{"formula": "monoclinic AlAs₅BGa₃", "sg": "Cm", "xc": "HSE", "calculated largest gap near EF [eV]": 1.351, "calculated HOMO-LUMO energy gap ΔEHL [eV]": 1.351}
{"formula": "Mg2CuInS4", "sg": "I-42m", "case": "Mn substituting for Cu, 1 in 4", "xc": "HISS", "remark": "doubtful: the moment doesn't fit the electron count, so bands are partly filled on this k-mesh", "calculated largest gap near EF [eV]": 2.483, "calculated HOMO-LUMO energy gap ΔEHL [eV]": 0.000, "net μ_spin per cell [Bohr magnetons]": 4.25, "max. atomic spin moment ms [Bohr magnetons]": 4.415}
{"formula": "orthorhombic Cu₂Se₄SiZn", "sg": "Pmn2₁", "case": "Sb dopant on a Zn site, on 1 of 4 sublattice sites", "xc": "HSE03", "calculated largest gap near EF [eV]": 0.637, "calculated HOMO-LUMO energy gap ΔEHL [eV]": 0.637, "net μ_spin per cell [Bohr magnetons]": 1, "max. atomic spin moment ms [Bohr magnetons]": 0.347, "expt.": "undoped Cu2Se4SiZn (orthorhombic, wurtzite-derived, Pmn21): band gap = 2.2 eV"}
{"formula": "monoclinic AlLu₂O₆Sc", "sg": "C2/m", "case": "Ti dopant on a Sc site, on 1 of 4 sublattice sites", "xc": "HSE", "calculated largest gap near EF [eV]": 2.905, "calculated HOMO-LUMO energy gap ΔEHL [eV]": 2.683, "net μ_spin per cell [Bohr magnetons]": 1, "max. atomic spin moment ms [Bohr magnetons]": 0.741}
{"formula": "rhombohedral BrH₃S", "sg": "R3m", "case": "neutral missing S atom, 35-atom supercell", "xc": "HSE06+D3(BJ)", "calculated largest gap near EF [eV]": 5.235, "calculated HOMO-LUMO energy gap ΔEHL [eV]": 5.235}
{"formula": "trigonal As₂BGa", "sg": "P3m1", "case": "neutral antisite B on the Ga sublattice (site 1 of 3), 48-atom supercell", "xc": "HSE", "calculated largest gap near EF [eV]": 1.008, "calculated HOMO-LUMO energy gap ΔEHL [eV]": 1.008}
{"formula": "tetragonal AlN₄ScY₂", "sg": "I4̄", "case": "Ge dopant on an Al site, on 1 of 4 sublattice sites", "xc": "SCAN", "remark": "doubtful: the moment doesn't fit the electron count, so bands are partly filled on this k-mesh", "calculated largest gap near EF [eV]": 2.305, "calculated HOMO-LUMO energy gap ΔEHL [eV]": 0.000}
{"formula": "GeSi7", "sg": "P-4m2", "xc": "PBEsol0", "calculated largest gap near EF [eV]": 1.690, "calculated HOMO-LUMO energy gap ΔEHL [eV]": 1.690}
{"formula": "monoclinic Se₅TeZn₆", "sg": "Cm", "case": "As dopant on a Se site (site 3 of 5), on 1 of 15 sublattice sites", "xc": "r²SCAN", "calculated largest gap near EF [eV]": 1.499, "calculated HOMO-LUMO energy gap ΔEHL [eV]": 0.000}
{"formula": "rhombohedral Al₃GaMg₂O₈", "sg": "R3m", "case": "F dopant on an O site (next to 3 Al and 1 Mg), on 1 of 32 sublattice sites", "xc": "HSE", "calculated largest gap near EF [eV]": 5.141, "calculated HOMO-LUMO energy gap ΔEHL [eV]": 0.000}
{"formula": "GeO₃Zn ilmenite", "case": "Co dopant on a Ge site, on 1 of 8 sublattice sites", "xc": "GGA-PBEsol", "remark": "doubtful", "calculated largest gap near EF [eV]": 1.541}
{"formula": "CsGdS2", "sg": "R-3m", "case": "Rb substituting for Cs, 1 in 7", "xc": "HSE", "calculated largest gap near EF [eV]": 2.776, "calculated HOMO-LUMO energy gap ΔEHL [eV]": 2.776, "net μ_spin per cell [Bohr magnetons]": 49, "max. atomic spin moment ms [Bohr magnetons]": 7.015}
{"formula": "orthorhombic CuGeO₃", "xc": "HSE12s", "remark": "not the ground state", "calculated largest gap near EF [eV]": 3.904, "calculated HOMO-LUMO energy gap ΔEHL [eV]": 3.904, "max. atomic spin moment ms [Bohr magnetons]": 0.830, "expt.": "band gap = 3.5 eV (orthorhombic chain germanate, optical absorption)"}
{"formula": "trigonal As₂GaIn₅P₄", "sg": "P3m1", "case": "neutral antisite As on the P sublattice (site 2 of 4), 36-atom supercell", "xc": "MS0", "calculated largest gap near EF [eV]": 0.490, "calculated HOMO-LUMO energy gap ΔEHL [eV]": 0.490}
{"formula": "Ga3Al4P7", "sg": "Imm2", "xc": "HSE", "calculated largest gap near EF [eV]": 2.202, "calculated HOMO-LUMO energy gap ΔEHL [eV]": 2.202}
{"formula": "NaSrLaF6", "sg": "P3", "xc": "evGW0@r2SCAN", "calculated largest gap near EF [eV]": 12.04, "calculated HOMO-LUMO energy gap ΔEHL [eV]": 12.04}
{"formula": "orthorhombic Cd₂HgMnTe₄", "sg": "Pmm2", "case": "Bi dopant on a Mn site, on 1 of 4 sublattice sites", "xc": "rMS-RPBEl", "remark": "doubtful: the moment doesn't fit the electron count, so bands are partly filled on this k-mesh", "calculated largest gap near EF [eV]": 0.601, "calculated HOMO-LUMO energy gap ΔEHL [eV]": 0.000}
{"formula": "tetragonal BrPZn₂", "sg": "I4̄2d", "case": "Sb dopant on a P site, on 1 of 10 sublattice sites", "xc": "rMS-RPBEl", "calculated largest gap near EF [eV]": 2.000, "calculated HOMO-LUMO energy gap ΔEHL [eV]": 2.000}
{"formula": "trigonal HgMgTe₆Zn₄", "sg": "P3m1", "xc": "LDA", "calculated largest gap near EF [eV]": 0.328, "calculated HOMO-LUMO energy gap ΔEHL [eV]": 0.328}
{"formula": "CsScHgF6", "sg": "P312", "case": "O substituting for F, 5.56% O", "xc": "HSE", "calculated largest gap near EF [eV]": 3.196, "calculated HOMO-LUMO energy gap ΔEHL [eV]": 3.196, "net μ_spin per cell [Bohr magnetons]": 1, "max. atomic spin moment ms [Bohr magnetons]": 0.891}
{"formula": "tetragonal LiRbTe", "sg": "P4/nmm", "case": "neutral interstitial H, 48-atom supercell", "xc": "HSE", "calculated largest gap near EF [eV]": 2.100, "calculated HOMO-LUMO energy gap ΔEHL [eV]": 0.993, "net μ_spin per cell [Bohr magnetons]": 1}
{"formula": "orthorhombic MoNNa₅O₄", "sg": "Cmcm", "xc": "LDA", "calculated largest gap near EF [eV]": 2.498, "calculated HOMO-LUMO energy gap ΔEHL [eV]": 2.498}
{"formula": "trigonal CrLiO₄Rb", "sg": "P31c", "case": "H dopant on an O site (5-fold site), on 1 of 24 sublattice sites", "xc": "HSE", "remark": "doubtful", "calculated largest gap near EF [eV]": 2.338}
{"formula": "orthorhombic BaNiO₄Pd", "sg": "Imma", "xc": "HSE", "calculated largest gap near EF [eV]": 2.159, "calculated HOMO-LUMO energy gap ΔEHL [eV]": 2.159, "max. atomic spin moment ms [Bohr magnetons]": 1.738}